Computed values

crystal & symmetry & method & result & observed \\
\hline
WCoNi$_{2}$ & Cmcm & r²SCAN & product of resistivity and electron mean free path along the least favourable axis 32.8 ×10⁻¹⁶ Ω m² & - \\
SiCl4 & P21/c & r2SCAN+rVV10 & bulk elastic modulus 8 GPa & - \\
Ba$_{3}$Zr$_{2}$S$_{7}$ & I4/mmm & r2SCAN+rVV10 & rigidity modulus 34.6 GPa; E 88.5 GPa; Poisson's ratio (μ) 0.28; ρ$_{calc}$ 4.26 g/cm3; bulk modulus 67.2 GPa; Ranganathan–Ostoja-Starzewski anisotropy index 0.57 & Ba3Zr2S7 (P42/mnm): Young's modulus 69 GPa (nanoindentation of a single crystal) \\
Ca$_{3}$Th$_{2}$PuAs$_{6}$ & C2/m & r2SCAN+rVV10 & valence-band separation E$_{v1}$ − E$_{v2}$ within the VBM spin channel 0.08 eV & - \\
MnCu$_{4}$ & I4/m & r²SCAN & rigidity modulus 58.3 GPa; E 154 GPa; Poisson's ratio (μ) 0.32; ρ$_{calc}$ 8.53 g/cm3; bulk modulus 143 GPa; Ranganathan–Ostoja-Starzewski anisotropy index 2.1 & - \\
In$_{2}$Bi & Cmcm & r2SCAN+rVV10 & minimum indium–bismuth bond distance d$_{min}$ 3.09 Å; distance between nearest indium atoms 3.09 Å & - \\
RbLiTeI$_{6}$ & P312 & r2SCAN shifted to the HSE06 gap with spin–orbit coupling & calculated onset energy in excess of the band gap E$_{g}$ 0.01 eV; direct absorption edge (α = 10 μm⁻¹) 2.25 eV; optical absorption coefficient for vertical transitions at a wavelength of 589 nm 0.00 per μm; maximum theoretical PV efficiency for a 0.5-micrometer-thick absorber (direct absorption only) 20.2 % & - \\
Sr$_{2}$NiP$_{2}$ & C2/m & r²SCAN & reflectivity for light of wavelength 450 nm 34 %; reflectivity for light of wavelength 550 nm 35 %; reflectivity for light of wavelength 633 nm 35 %; reflectivity for light of wavelength 650 nm 35 % & - \\
RbBa2Cr2F11 & I4/mmm & r2SCAN+U & density of states effective mass for electrons 4.2 m_0; CB effective density of states at room temperature 2.2e+20 cm⁻³; energy separation to the next conduction band of the same spin 0.20 eV; effective mass (holes) 45 m_0; m*$_{DOS}$,h 21 m_0; effective density of states at the valence band edge at room temperature 2.4e+21 cm⁻³ & - \\
BaZrF$_{6}$ & R$\bar{3}$m & HSE & calculated direct band gap 8.79 eV; calculated electronic band gap E$_{g}$ with SOC included 8.78 eV & - \\
CuZn & C2/m & r²SCAN & CIELAB lightness L* 86; a* 7; CIELAB b* 16; chroma C* 18 & - \\
Cu$_{6}$Au$_{2}$Zn & C2/m & r²SCAN & ε$_{2}$ at 0.5 eV excluding the intraband (Drude) term 102; ε$_{2}$ at 0.75 eV excluding the intraband (Drude) term 77; ε$_{2}$ at 1 eV excluding the intraband (Drude) term 43; ε$_{2}$ at 1.25 eV excluding the intraband (Drude) term 23; ε$_{2}$ at 1.5 eV excluding the intraband (Drude) term 13; ε$_{2}$ at 2 eV excluding the intraband (Drude) term 9.3 & - \\